First-principles data

GGA-PBE run on zircon-type HfSiO₄, +1.12% shear, axes [100] and [001] finished: calculated band gap = 5.3 eV; vs lab value: unstrained HfSiO4 (amorphous): band gap 6.0 eV
r2SCAN+D3(BJ) run on ordered In₀.₅Ga₀.₅P₀.₅Sb₀.₅ in P3m1, trigonal, (0001) in-plane biaxial strain of +2%, no out-of-plane cell relaxation finished: calculated band gap = 0.0 eV
HSE06@PBE run on GaS, two-dimensional crystal, in-plane εxx = εyy = -1.5% finished: calculated band gap = 3.6 eV
GGA-PBEsol run on In₇N₄P₃ in R3m, rhombohedral finished: calculated band gap = 0.0 eV
DFT-LDA run on ordered Mg₀.₂₅Zn₀.₇₅O in Cm, monoclinic, (100) in-plane biaxial strain of +2.4%, no out-of-plane cell relaxation finished: calculated band gap = 1.2 eV; vs lab value: Mg0.25Zn0.75O (alloy, wurtzite, P63mc): band gap 3.8 eV (film, 300 K, optical absorption)
r²SCAN run on Ag₃Sb in Pmmn, orthorhombic, +2% biaxial strain parallel to (010) finished: calculated band gap = 0.0 eV; vs lab value: unstrained Ag3Sb (phase not stated): band gap 0 eV (metallic, no gap)
r²SCAN run on alpha-BaSnP₂O₈, under uniaxial strain of -4.5% in the [010] direction finished: calculated band gap = 4.9 eV; vs lab value: unstrained BaSnP2O8 (C2/m): optical gap 3.65 eV (UV absorption edge, UV-Vis absorption)
GW (G₀W₀@PBE) run on ordered In₀.₄Al₀.₆As in R3m, rhombohedral, +3% biaxial strain parallel to (0001) finished: calculated band gap = 1.3 eV
GGA-PBEsol run on NbMoN2 in Imm2, +3% biaxial strain in the (001) plane, other dimensions held finished: calculated band gap = 0.0 eV
GGA-PBEsol run on InGaAl2O6 in R3, +3% uniaxial strain along [11-20] finished: calculated band gap = 2.6 eV
HSE run on SnSi2Ge3 in I-4m2, +3% biaxial strain in the (001) plane, other dimensions held finished: calculated band gap = 0.6 eV
HSE run on SrMgFeH6 in F-43m finished: calculated band gap = 4.0 eV
SCAN run on Al₃P₂As in P3m1, trigonal, +2.25% shear, axes [11̄00] and [112̄0] finished: calculated band gap = 1.5 eV
GGA-PBEsol run on ordered In₀.₅Ga₀.₅N in Pmc2₁, orthorhombic finished: calculated band gap = 0.5 eV; vs lab value: In0.5Ga0.5N (alloy, wurtzite, P63mc): band gap 1.75 eV (film, 295 K, optical absorption)
HSE run on InTe in P6₃/mmc, hexagonal, (0001) in-plane biaxial strain of -3.6%, no out-of-plane cell relaxation finished: calculated band gap = 0.8 eV; vs lab value: InTe (P63/mmc): band gap 1.8 eV (film, 2 layers, scanning tunnelling spectroscopy)
PBE0 run on Ba₂SnTiO₆ in Fm3̄m, cubic, +2% biaxial strain parallel to (001) finished: calculated band gap = 4.6 eV
HSEsol run on rock-salt NaF in Fm-3m finished: calculated band gap = 8.4 eV; vs lab value: band gap 11.5 eV
HSEsol run on LaCuHf₂O₆ in P4/mmm, tetragonal, using the LaCuTi₂O₆ cell parameters finished: calculated band gap = 2.7 eV
GW (G₀W₀@PBE) run on AlBN2 in R3m finished: calculated band gap = 4.6 eV
HSE06@PBE run on Sn2Ge3Te5 in C2/m finished: calculated band gap = 0.4 eV
GGA-PBEsol run on bct Sn in I4/mmm, -3.6% uniaxial strain along [100] finished: calculated band gap = 0.0 eV; vs lab value: unstrained Sn (α (gray tin), Fd-3m): band gap 0.0 eV (zero-gap)
HSE run on NaLaSn2O6 in I-42m finished: calculated band gap = 3.6 eV
LDA+SOC run on antifluorite Mg₂Sn in Fm3̄m, cubic, 3 GPa finished: calculated band gap = 0.0 eV; vs lab value: Mg2Sn (antifluorite, Fm-3m) at ambient pressure: band gap 0.21 eV (298 K)
GW (G₀W₀@PBE) run on KInClBr in P4mm, tetragonal, using the TlInClBr cell parameters finished: calculated band gap = 4.0 eV
GGA-PBE run on CoCuSbP in P3m1, trigonal, +1% biaxial strain parallel to (112̄0) finished: calculated band gap = 0.0 eV
GGA-PBEsol run on NiZnSn₂ in P3̄m1, trigonal, -0.5% biaxial strain parallel to (112̄0) finished: calculated band gap = 0.0 eV
GW (G₀W₀@PBE) run on ordered In₀.₅Al₀.₅As₀.₅P₀.₅ in Pmm2, orthorhombic, under uniaxial strain of +2% in the [100] direction finished: calculated band gap = 1.5 eV
rev-vdW-DF2 run on SnF4 in I4/mmm, +1.6% biaxial strain in the (001) plane finished: calculated band gap = 3.0 eV
HSE06+D3(BJ) run on zeta-Nb₂O₅, under uniaxial strain of -0.8% in the [010] direction finished: calculated band gap = 4.0 eV; vs lab value: unstrained Nb2O5 (phase not stated): band gap 3.4 eV (approximate)
GW (G₀W₀@PBEsol) run on ordered Sc₀.₅In₀.₅N in P4̄m2, tetragonal finished: calculated band gap = 2.0 eV
GFN1-xTB (tight binding) run on ordered Sn₀.₁₂₅Ge₀.₈₇₅ in Cm, monoclinic, -1% biaxial strain parallel to (001) finished: calculated band gap = 0.0 eV; vs lab value: Sn0.125Ge0.875 (alloy, Fd-3m): band gap 0.46 eV (film, 295 K, photoluminescence peak)
DFT-LDA run on rutile TiO2 in P42/mnm finished: calculated band gap = 1.8 eV; vs lab value: band gap 3.0 eV (rutile, bulk)